In the lab, Zn2P2S6 (C2/m) shows a band gap of 3.5 eV. Calculations on Zn2P2S6 [C2/m] with hybrid DFT (HSE06) yield a theoretical E_gap of 3.19 eV.